Formula; Space group; Functional; Calculated band-gap energy [eV]; experiment
KTa3O8; Cmcm; HSE06; 4.72; -
K3Bi2(AsO4)3; C2/c; HSE06; 4.95; -
MgF2; Pnma; HSE06; 9.35; MgF2 (P42/mnm): optical gap = 11.8 eV (single crystal, approximate one-photon absorption edge)
InHfF5; Cmcm; HSEsol; 2.66; -
PdSeO3; P21/m; r2SCAN+rVV10; 1.38; PdSeO3 (P21/m): optical gap = 2.71 eV (nanostructure, 2 layers, UV-vis absorption)
Ti5Pt2C4; R-3m; r2SCAN; 0.00; -
CaPt8; I4/mmm; r2SCAN; 0.00; -
Mn4Fe(OH)10F9·2H2O; P1; HSE06; 3.00; -
TaW2Ge; P4/nmm; r2SCAN; 0.00; -
CdZnO2; Pna21; an optimally tuned hybrid with spin-orbit coupling; 1.88; -
CaAu2O2; I41/amd; HSE06; 1.80; -
KNa3Li2Sb2; R-3m; HSE06; 1.76; -
EuCo5; Cmcm; r2SCAN; 0.00; -
PbO; Pnma; HSE06; 2.55; PbO (phase not stated): band gap = 2.8 eV
Bi4Si3O11(O2); C2; HSE06; 4.92; -
KAlHfSiN4; P21/m; HSE06; 2.62; -
LaC6; P63/mmc; PBEsol; 0.00; -
RbNa2Al4Hf6N13; P-3m1; HSE06; 2.20; -
LaBiO2I2; P4mm; HSE06; 2.33; -
La6W7O30; R-3; r2SCAN+U; 3.71; -
Cr5Ge3; Cc; r2SCAN; 0.00; -
alpha-PbO2-type GeO2; -; DD-r2SCANH with spin-orbit coupling; 5.15; GeO2 (amorphous): optical gap = 5.63 eV
TiH6C2P2O6; P63; HSE06; 5.08; -
BaSrAl2Ge2N6; P21; HSE06; 4.18; -
Y7V8O24; P1; HSE06; 1.41; -
In2SiO5; Pnnm; HSE06; 3.87; -
Cd4Se3S; P-43m; HSE06; 1.60; -
K5Cu10Mg2Sb4Se2F7; I4/mmm; r2SCAN; 0.00; -
AgCoP2S6; C2; HSE06; 1.27; -
chalcopyrite AgAlTe2; -; HSE06+D3; 2.31; band gap = 2.27 eV (300 K, room-temperature measurement quoted from Tell et al.)
Th3AsN3; P42/mnm; HSE06; 1.59; -
Na26YNb7O32; P1; HSE06; 4.40; -